When Ga₂PN (P4̄m2, no. 115) is calculated with DFT (PBE), the mixing enthalpy with respect to F4̄3m GaN and F4̄3m GaP is 229.3 meV per atom. When reidite-type hafnium silicate is calculated with RPBE, the computed Eg is 4.86 eV. When HfSiO4 (amorphous) is measured, the band gap is 6.0 eV. We ran DFT (LDA) on an ultrathin sheet of ordered MoS₁.₅Se₀.₅ (Pm, no. 6) (2-layer) and found that its cleavage energy Ecl is 0.34 J/m2. When Fe₂TeSO₈F₂ (C2, no. 5) is calculated with SevenNet-0 (machine-learned potential) (remark: not the ground state), the atomic volume is 13.5 Å3/atom. We ran PBE+D3(BJ) on the (112̄0) ordered Mg₀.₅Zn₀.₅O surface (R3m, no. 160) (t_film = 8.1 Å) and found that its ionization energy is 5.58 eV. We ran DFT (PBEsol) on a chlorine dopant on an oxygen site (next to 2 Zn) in Sn₃ZnO₄ (Pmm2, no. 25) (1/16 substitution) (remark: doubtful: it includes the strain energy of another functional's geometry) and found that its energy of substitution is 2.07 eV. We ran SevenNet-0 (machine-learned potential) on neutral hydrogen at an interstitial site in NbTi₃O₈ (Cmmm, no. 65) (24-atom supercell, referenced to the pure elements) and found that its formation enthalpy is 0.39 eV. When the (100) In₃PAs₂ surface (I4̄m2, no. 119) (t_film = 8.5 Å) is calculated with hybrid DFT (HSE06), the computed Eg is 1.62 eV. Experiment gives bulk In3PAs2 (alloy, F-43m) a band gap of 0.7 eV (0 K, transmission edge and photoluminescence). We ran revTPSS on ordered W₀.₅Mo₀.₅Te₀.₅S₀.₅Se (Pm, no. 6) (remark: doubtful: it includes the strain energy of another functional's geometry) and found that its mixing enthalpy with respect to Pm WMoS₂Se₂ and Pm WMoTe₂Se₂ is 10.23 meV per atom. When Sr₂N (strontium subnitride) (R3̄m, no. 166) is calculated with r²SCAN+D3(BJ) (remark: doubtful: it includes the strain energy of another functional's geometry), the heat of formation is -0.75 eV atom⁻¹. We ran hybrid DFT (HSE06) on a sheet of GeSb2Te4 (R3m) (1 layer) and found that its computed Eg is 0.65 eV. We ran hybrid DFT (HSE06) on Bi₂SSe₂ (R3̄m, no. 166) and found that its computed Eg (direct) is 0.568 eV. We ran PET-MAD-S 1.6 (machine-learned potential) on SnSi₅Ge₃C₃ (Pm, no. 6) and found that its modulus of rigidity (Hill average) is 62.77 GPa, its E_VRH is 156.9 GPa and its highest Γ-point phonon frequency of the simulation cell is 789.4 cm⁻¹. We ran DFT (PBEsol) on the (112̄0) ordered Ga₀.₅Al₀.₅As₀.₅Sb₀.₅ surface (R3m, no. 160) (t_film = 8.4 Å) and found that its specific surface energy is 0.57 J/m2. We ran hybrid DFT (HSE06) on a neutral silicon-on-germanium antisite defect in zinc-blende Si₀.₅Ge₀.₅ (32-atom simulation cell) and found that its computed maximum gap around the Fermi energy is 1.155 eV and its computed energy of the lowest unoccupied state relative to the highest occupied state is 1.155 eV. As measured, Si0.5Ge0.5 (alloy, amorphous) has an optical gap of 1.45 eV (film, hydrogenated a-Si,Ge:H, about 50 at.% Ge, glow discharge, Tauc plot). We ran PBE+rVV10L on a sheet of 3R-ZrCl2 (R3m) (2 layers) and found that its electron affinity (EA) is 3.11 eV. We ran PET-MAD-S 1.6 (machine-learned potential) on Zr₂CN (R3̄m, no. 166) and found that its atomic volume is 12.6 Å3/atom. We ran vdW-DF2 on a sheet of LiFeI4 (C2/m) (1 layer) and found that its magnetic moment is 0.77 μB per atom. We ran DFT (r2SCAN) on a neutral Pt vacancy in LiMg2Pt (Fm-3m) (32-atom cell) and found that its density of states within about 0.4 eV of the Fermi energy is 0.337 states/eV per atom. We ran DFT (PBEsol) on the (0001) hcp copper surface (P6₃/mmc, no. 194) (t_film = 10.3 Å) and found that its average nearest-neighbour interatomic distance is 2.525 angstrom, its film thickness t from the outermost nuclear positions is 8.241 angstrom and its minimum distance between any two atoms is 2.524 angstrom. We ran DFT (PBEsol) on the (112̄0) thallium indium disulfide-III surface (t_film = 5.7 Å) and found that its ionization energy is 4.80 eV. When HfHgO₃ (R32, no. 155) is calculated with MACE-MPA-0 (machine-learned potential), the heat of formation is -2.30 eV atom⁻¹. When In6Ga4Al2As9N3 (P3m1) is calculated with DFT (PBEsol) (remark: doubtful: the cell and its end members may not have kept one structure), the mixing enthalpy with respect to P3m1 In₃Ga₂AlAs₆ and P3m1 In₃Ga₂AlN₆ is 211.7 meV per atom. When the (112̄0) HfNbCN surface (R3m, no. 160) (t_film = 9.6 Å) is calculated with DFT (PBEsol) (remark: doubtful: it includes the strain energy of another functional's geometry), the specific surface energy is 3.18 J/m2. We ran DFT (r2SCAN) on the (111) L12 La₃In surface (Pm3̄m, no. 221) (t_film = 14.7 Å) and found that its specific surface energy is 0.77 J/m2. When a silicon dopant on a phosphorus site in In₃P₂As (P3̄m1, no. 164) (1/8 substitution) is calculated with DFT (PBEsol), the density of states within about 0.4 eV of the Fermi energy is 0.454 states/eV per atom. We ran DFT (LDA) on the (112̄0) ordered In₀.₅Ga₀.₅Sb₀.₅As₀.₅ surface (P3m1, no. 156) (t_film = 8.5 Å) and found that its average nearest-neighbour interatomic distance is 2.532 angstrom, its film thickness t from the outermost nuclear positions is 7.542 angstrom and its minimum distance between any two atoms is 2.418 angstrom. We ran mBJ on a neutral In vacancy in AlInN2 (R3m) (28-atom cell) and found that its total spin magnetic moment of the cell is 3 Bohr magnetons and its maximum local spin moment is 0.583 Bohr magnetons. We ran DFT (PBEsol) on the (110) surface plane of V₂N (divanadium nitride) (I4₁/amd, no. 141) (t_film = 4.2 Å) and found that its specific surface energy is 3.10 J/m2. We ran DFT (PBE) on Ta₂MoCo₉ (R3m, no. 160) and found that its density of states within about 0.4 eV of the Fermi energy is 0.956 states/eV per atom. We ran rev-vdW-DF2 on a neutral chlorine-on-carbon antisite defect in GaCCl (P3̄m1, no. 164) (24-atom simulation cell) and found that its average outward movement of the atoms coordinating the defect site is 0.480 angstrom and its largest displacement of a host atom is 0.480 angstrom. We ran HSE06@PBE on an ultrathin sheet of 4H-tin disulfide (P6₃mc, no. 186) (number of layers: 1) and found that its computed Eg (direct) is 2.661 eV. As measured, bulk SnS2 (CdI2 type (C6), P-3m1) has a smallest direct gap of 2.88 eV (direct transition, optical absorption).